compound & space group & system & lab value & functional & mean atomic volume [Å^3/atom] \\
\hline
Ca2LaNbO6 & R-3 & - & - & PBEsol & 14 \\
tetragonal Ga1 Ni2 Ta1 & P4/mmm & - & Ga1 Ni2 Ta1 (Fm-3m): volume 13.05 Å³/atom (diffraction) & r²SCAN+rVV10 & 13 \\
orthorhombic ordered W$_{0.25}$Mo$_{0.75}$ & Immm & - & - & PET-OMAD-S (machine-learned potential) & 15 \\
NaCa2TaO5 & Immm & - & - & LDA & 13 \\
cubic Cu1 Pt1 & Pm$\bar{3}$m & - & - & r2SCAN & 13 \\
trigonal O1 Sn2 & P$\bar{3}$m1 & - & - & PET-MAD-S 1.6 (machine-learned potential) & 20 \\
cubic Fe2 Mn1 Si1 & Fm$\bar{3}$m & (110) biaxial strain, ε = +1.6% & unstrained Fe2 Mn1 Si1 (Fm-3m): volume 10.92 Å³/atom (diffraction) & PET-OMat-S (machine-learned potential) & 11 \\
orthorhombic SiC (silicon carbide) & Pnnm & pressurized to 6 GPa & SiC (R3m) at ambient pressure: volume 10.35 Å³/atom (diffraction) & PET-OMAD-S (machine-learned potential) & 10 \\